We ran r2SCAN on TaNi3 [#223] and found that its D_calc is 12.11 g/cm³, its mean NN distance is 2.373 Å, its lattice constant a is 4.609 Å and its ⟨d⟩ from the Ta site to its 12 NNs is 2.577 Å.

We ran r2SCAN on TiW3 [#123] and found that its D_calc is 15.72 g/cm³, its mean NN distance is 2.732 Å, its lattice constant a is 3.150 Å, its cell length c is 6.383 Å and its ⟨d⟩ from the Ti site to its 8 NNs is 2.757 Å.

We ran r2SCAN on AgBi3S6 [#2] and found that its D_calc is 6.208 g/cm³, its mean NN distance is 2.583 Å, its lattice constant a is 4.220 Å, its unit cell dimension b is 6.947 Å, its cell length c is 8.789 Å and its average first-shell bond length around the S site is 2.600 Å.

We ran PBEsol on MoFe5 [#12] and found that its D_calc is 8.918 g/cm³, its mean NN distance is 2.448 Å, its lattice constant a is 8.962 Å, its unit cell dimension b is 2.890 Å, its cell length c is 5.691 Å and its β angle of the conventional unit cell is 108.6 °.

When SrZnSi3 [#107] is calculated with r2SCAN, the D_calc is 4.080 g/cm³, the mean NN distance is 2.655 Å, the lattice constant a is 4.473 Å, the cell length c is 9.654 Å and the ⟨d⟩ from the Zn site to its 5 NNs is 2.536 Å.

We ran r2SCAN on SrMg2Cu2 [#139] and found that its D_calc is 3.968 g/cm³, its mean NN distance is 2.745 Å, its lattice constant a is 4.330 Å, its cell length c is 11.76 Å and its ⟨d⟩ from the Sr site to its 16 NNs is 3.474 Å.

We ran r2SCAN+D3(BJ) on Sn3TeSe5 [#156] and found that its D_calc is 5.940 g/cm³, its mean NN distance is 2.744 Å, its lattice constant a is 3.866 Å, its cell length c is 18.98 Å and its ⟨d⟩ from the Sn site to its 6 NNs is 2.754 Å.

We ran r2SCAN on vanadium(II) selenide [#187] and found that its D_calc is 6.996 g/cm³, its mean NN distance is 2.508 Å, its lattice constant a is 3.311 Å, its cell length c is 3.247 Å and its ⟨d⟩ from the V site to its 6 NNs is 2.508 Å.

When ordered Ca0.5Sr2.5As2 [#164] is calculated with r2SCAN, the D_calc is 4.012 g/cm³, the mean NN distance is 3.119 Å, the lattice constant a is 5.158 Å, the cell length c is 13.98 Å and the average first-shell bond length around the Sr site is 3.186 Å.

When In3BN2P2 [#156] is calculated with r2SCAN, the D_calc is 5.417 g/cm³, the mean NN distance is 2.045 Å, the lattice constant a is 3.590 Å, the cell length c is 12.22 Å and the average first-shell bond length around the In site is 2.191 Å.

When NbAu2 [#139] is calculated with r2SCAN, the D_calc is 15.43 g/cm³, the mean NN distance is 2.837 Å, the lattice constant a is 3.446 Å, the cell length c is 8.823 Å and the ⟨d⟩ from the Nb site to its 10 NNs is 2.869 Å.

When Ta4CN3 [#6] is calculated with r2SCAN, the D_calc is 13.64 g/cm³, the mean NN distance is 2.058 Å, the lattice constant a is 5.302 Å, the unit cell dimension b is 3.066 Å, the cell length c is 6.091 Å and the β angle of the conventional unit cell is 106.9 °.

We ran r2SCAN on Ti4V [#87] and found that its D_calc is 4.893 g/cm³, its mean NN distance is 2.644 Å, its lattice constant a is 7.186 Å, its cell length c is 3.186 Å and its ⟨d⟩ from the V site to its 8 NNs is 2.644 Å.

We ran r2SCAN on HfScAg8 [#83] and found that its D_calc is 10.20 g/cm³, its mean NN distance is 2.895 Å, its lattice constant a is 6.621 Å, its cell length c is 4.033 Å and its ⟨d⟩ from the Hf site to its 12 NNs is 2.920 Å.

When ordered Zn0.4Cd0.6Te [#119] is calculated with r2SCAN, the D_calc is 5.655 g/cm³, the mean NN distance is 2.735 Å, the lattice constant a is 4.500 Å, the cell length c is 32.08 Å and the ⟨d⟩ from the Zn site to its 4 NNs is 2.677 Å.

When VW3Se7Te [#156] is calculated with r2SCAN+D3(BJ), the D_calc is 8.448 g/cm³, the mean NN distance is 2.536 Å, the lattice constant a is 3.334 Å, the cell length c is 26.20 Å and the ⟨d⟩ from the V site to its 6 NNs is 2.488 Å.

We ran r2SCAN on InB5P4As2 [#156] and found that its D_calc is 4.194 g/cm³, its mean NN distance is 2.032 Å, its lattice constant a is 3.210 Å, its cell length c is 19.64 Å and its ⟨d⟩ from the B site to its 4 NNs is 1.981 Å.

We ran r2SCAN on CaCdSe2 [#123] and found that its D_calc is 5.216 g/cm³, its mean NN distance is 2.910 Å, its lattice constant a is 4.116 Å, its cell length c is 5.835 Å and its ⟨d⟩ from the Cd site to its 6 NNs is 2.913 Å.

We ran r2SCAN on As3O4I [#123] and found that its D_calc is 5.784 g/cm³, its mean NN distance is 2.233 Å, its lattice constant a is 3.638 Å, its cell length c is 9.018 Å and its average first-shell bond length around the As site is 2.149 Å.

We ran r2SCAN on Ti3Te [Pm-3m] and found that its D_calc is 6.402 g/cm³, its mean NN distance is 2.919 Å, its lattice constant a is 4.128 Å and its shortest interatomic distance involving Ti is 2.919 Å.

Experiment gives Pb (P63/mmc) a = 3.48, c = 5.59 Å (diffraction). Experiment gives Pb (fcc, Fm-3m) a density of 11.4 g/cm³ (293 K). When hcp elemental lead [#194] (initial structure: hcp) is calculated with PBEsol, the D_calc is 11.58 g/cm³, the mean NN distance is 3.465 Å, the lattice constant a is 3.465 Å, the cell length c is 5.714 Å and the shortest interatomic distance involving Pb is 3.465 Å.

We ran PBEsol on Sc2CuRu [#123] and found that its D_calc is 6.537 g/cm³, its mean NN distance is 2.759 Å, its Ru–neighbour distance averaged over the 8 closest atoms is 2.759 Å and its Cu–neighbour distance averaged over the 8 closest atoms is 2.759 Å.

Experiment gives AgInS2 (I-42d) a density of 4.97 g/cm³ (chalcopyrite) and a = 5.828, c = 11.19 Å (chalcopyrite, 298 K, low-temperature form). We ran HSE06 on chalcopyrite silver indium disulfide and found that its D_calc is 4.797 g/cm³, its mean NN distance is 2.502 Å, its lattice constant a is 5.915 Å, its cell length c is 11.35 Å and its Ag–neighbour distance averaged over the 4 closest atoms is 2.581 Å.

When ordered SnCl1.5Br0.5 [#63] is calculated with r2SCAN+rVV10, the D_calc is 3.522 g/cm³, the mean NN distance is 2.729 Å, the lattice constant a is 4.532 Å, the unit cell dimension b is 12.45 Å, the cell length c is 14.16 Å and the average first-shell bond length around the Cl site is 3.231 Å.